First-principles data

In experiments on Hf0.5Ti0.5O2 (orthorhombic, Pbcn), the optical gap is 3.42 eV (film, annealed, indirect allowed transition, XPS Hf:Ti 0.38:0.62, optical absorption). With PBEsol+U, we obtain for the (110) surface of ordered Hf0.5Ti0.5O2 (I41md) (slab thickness = 7.1 Å) a calculated band gap of 2.80 eV.
Experiment gives bulk ZrO2 (P21/c) a band gap of 5.5 eV. With PBE0@PBE, we obtain for the (010) surface of monoclinic ZrO2 (P21/c) (5.2 Å film) a calculated band gap of 4.42 eV.
Measurements on bulk AlSb (zincblende, F-43m) find a band gap of 1.65 eV. With PBEsol, we obtain for the (110) surface of AlSb (slab thickness = 4.4 Å) a calculated band gap of 1.43 eV.
Calculations on Cd2Mg3O6Zn (Pm) with r²SCAN yield a calculated band gap of 1.37 eV.
Experimentally, BrK (Fm-3m) has a band gap of 7.4 eV (rock salt, mostly low-temperature values). Calculations on rock-salt BrK (Fm-3m) with revPBE+D3(BJ) yield a calculated band gap of 4.83 eV.
With HSE06, we obtain for the (11-20) surface of Al2NP (P3m1) (slab thickness = 10.5 Å) a calculated band gap of 1.81 eV.
With HSEsol, we obtain for the (100) surface of ordered Ge0.5Si0.5O2 (Cmmm) (slab thickness = 15.3 Å) a calculated band gap of 4.33 eV.
As measured, bulk Zr0.5Ti0.5O2 (alloy, Pbcn) has a band gap of 3.65 eV (diffuse reflectance at room temperature). With HSE06, we obtain for the (100) surface of ordered Zr0.5Ti0.5O2 (Pmn21) (slab thickness = 7.8 Å) a calculated band gap of 5.48 eV.
With PBE, we obtain for the (110) surface of YInN2 (P4/mmm) (4.8 Å film) a calculated band gap of 0.00 eV.
Calculations on ordered In0.5Ga0.5Se (Pmn21) with HSE06@PBE yield a calculated band gap of 1.13 eV.
With PBE0@PBE, we obtain for cubic O3SrZr (Pm-3m) a calculated band gap of 5.88 eV.
In experiments on bulk ClCrO (Pmmn), the band gap is 2.8 eV. Calculations on a 2D sheet of ClCrO (Pmmn) (2-layer) with LDA (VWN) yield a calculated band gap of 0.39 eV.
Calculations on ordered Sc0.5Al0.5N (P4/mmm) with HSE06 yield a calculated band gap of 1.86 eV.
With PBE, we obtain for the (010) surface of NiPtSi2Ti2 (Pmc21) (slab thickness = 7.2 Å) a calculated band gap of 0.00 eV.
In experiments on TeZn (F-43m), the band gap is 2.25 eV (cubic, 300 K). Calculations on TeZn with revPBE+D3(BJ) yield a calculated band gap of 1.51 eV.
When bulk PbSe (rocksalt, Fm-3m) is measured, the band gap is 0.26 eV (direct). Calculations on the (110) surface of rock-salt PbSe (Fm-3m) (slab thickness = 4.4 Å) with HSE06 yield a calculated band gap of 2.21 eV.
Calculations on ordered Mg0.5Cd0.5In2O4 (F-43m) with PBEsol yield a calculated band gap of 1.41 eV.
With PBEsol, we obtain for the (100) surface of CaLi2 (I4/mmm) (slab thickness = 17.1 Å) a calculated band gap of 0.00 eV.
With HSE06@PBE, we obtain for double perovskite AgCs2F6In a calculated band gap of 4.08 eV.
Calculations on the (10-10) surface of Pb3SeTe2 (P-3m1) (11.8 Å film) with PBE yield a calculated band gap of 0.49 eV.
Calculations on a sheet of BiSbSeTe2 (C2/m) (2 layers) with r2SCAN+D4 yield a calculated band gap of 0.59 eV.
With PBE0@PBE, we obtain for Bi2CaMg2 (P-3m1) a calculated band gap of 1.71 eV.
Calculations on the (010) surface of AgAu2 (Immm) (slab thickness = 8.2 Å) with WC yield a calculated band gap of 0.00 eV.
Calculations on Mg3ZnO4 (Pm-3m) with GW (G0W0 from PBE) yield a calculated band gap of 4.46 eV.
Calculations on the (010) surface of ordered Sc0.8In0.2N (Immm) (slab thickness = 9.1 Å) with PBE yield a calculated band gap of 0.75 eV.
In experiments on CdO (Fm-3m), the optical gap is 2.5 eV (direct). Calculations on CdO (F-43m) with PBE0 yield a calculated band gap of 1.67 eV.
Measurements on bulk Cu3Sn (phase not stated) find a band gap of 0 eV (a metal, no gap). With PBE+D3(BJ), we obtain for the (100) surface of epsilon-Cu3Sn (Pmmn) (slab thickness = 4.3 Å) a calculated band gap of 0.00 eV.
With LDA, we obtain for Co3O6Pd2Pt (C2/m) a calculated band gap of 0.00 eV.
Calculations on the (010) surface of AlBN2 (Pmc21) (5.0 Å film) with PBEsol yield a calculated band gap of 2.01 eV.
When LiO3Ta (R3c) is measured, the band gap is 4.53 eV (powder, diffuse reflectance). Calculations on ferroelectric LiO3Ta (R3c) with optB88-vdW yield a calculated band gap of 3.75 eV.
Calculations on As3Sb (R-3m) with r²SCAN yield a calculated band gap of 0.00 eV.
With PBEsol, we obtain for the (110) surface of B2 MnV (slab thickness = 6.0 Å) (remark: doubtful) a calculated band gap of 0.00 eV.